compound; space group; case; experiment; functional; result
Mg2HgSe3; Cc; Na on Hg's site; -; r2SCAN+rVV10, against HSE06's band edges; "defect's acceptor level, above the valence-band top 0.57 eV; defect's deepest level, from the nearer band edge 0.57 eV; peak of the defect's emission 1.09 eV; defect's classical barrier to capture 0.55 eV"
Lu2ZrO5; P-1; -; -; DFT (r2SCAN); formation energy -3.82 eV/atom
NiGe; P4/nmm; -; -; DFT-PBEsol; formation energy -0.27 eV/atom
Ge2BP; I-42d; -; -; hybrid DFT (HSE06); calculated band gap 1.01 eV
PmAgGa3; I-4m2; -; -; r2SCAN+rVV10; share of the equilibrium shape on {001} 0.0 %
L12 YAl3 (211); Pm-3m; -; -; DFT (r2SCAN); work function 3.79 eV
Ag16Mg7ZnGe8O32 (101); I-4; -; -; DFT (r2SCAN); surface energy 0.84 J/m2
ScFeAl; Amm2; -; -; DFT (r2SCAN); magnetic moment 0.56 μB/atom
TbTa2Os2; I4/mmm; (105) surface; -; DFT (r2SCAN); surface energy 2.14 J/m2
CaPb2O3; Pnma; -; -; DFT (r2SCAN); calculated least direct gap 2.40 eV
Na2Mn2C12O12·2H2O; P21/c; -; -; DFT (r2SCAN); volume 11.1 Å³/atom
Li3SrMnN3; R-3; -; band gap = 1.11 eV (powder, diffuse reflectance); hybrid DFT (HSE06); calculated band gap 2.67 eV
HfZrGe4; Amm2; -; -; DFT-PBEsol; surface energy of the lowest termination of the easiest face 1.33 J/m²
Zr2RuOs; Fm-3m; -; -; DFT (r2SCAN); "density 11.28 g/cm³; energy above competing phases -6 meV/atom; cohesive energy 7.13 eV/atom; states at Fermi level 0.21 per eV per atom"
Nb2AlB6; P6/mmm; -; -; DFT-PBEsol; bulk modulus 246 GPa
Be16Si16BiAs15P16; P1; -; -; r2SCANh; "calculated band gap with spin-orbit coupling 1.54 eV; density 3.51 g/cm³; energy above competing phases 22 meV/atom"
Li2CuO2; C2/m; -; -; DFT (r2SCAN); "shear modulus 54 GPa; Young's modulus 137 GPa"
GaAlSb2; R3m; -; -; an optimally tuned hybrid with spin-orbit coupling; calculated band gap 0.86 eV
Ac2O3; P-3m1; -; -; DFT (r2SCAN); formation energy -3.60 eV/atom
Ba3Cu4Sb4; C2/m; -; -; DFT (r2SCAN); magnetic moment 0.00 μB/atom
Ga2SnBr6; R3; -; -; HSE06+D3; magnetic moment 0.00 μB/atom
In4SbAs3; P-43m; -; -; r2SCAN+rVV10; "shear modulus 26 GPa; Young's modulus 68 GPa"
NaMn(SeO4)2; C2/m; -; -; DFT (r2SCAN); formation energy -1.18 eV/atom
Y2InGaGe; Pmc21; (120) surface; -; DFT (r2SCAN); work function 3.85 eV
AcZn; Pm-3m; -; -; DFT (r2SCAN); formation energy -0.27 eV/atom
Fe9Co7 (211); Pm-3m; -; -; r2SCAN+rVV10; surface energy 3.27 J/m2
Ni2InO4; Fd-3m; -; -; DFT (r2SCAN); volume 10.9 Å³/atom
MgZrN2; R-3m; -; -; r2SCAN+rVV10; volume 11.4 Å³/atom
CeFe2Si2; I4/mmm; -; -; DFT (r2SCAN); "density 6.22 g/cm³; energy above competing phases -28 meV/atom; cohesive energy 5.04 eV/atom; states at Fermi level 0.53 per eV per atom"
AlGeSe3; P-31m; -; -; hybrid DFT (HSE06); calculated least direct gap 2.54 eV
ScFe10Si2; Immm; -; -; DFT (r2SCAN); magnetic moment 1.81 μB/atom
LiCu7Zn16Al8S32; I-42m; -; -; B3LYP; calculated band gap 3.17 eV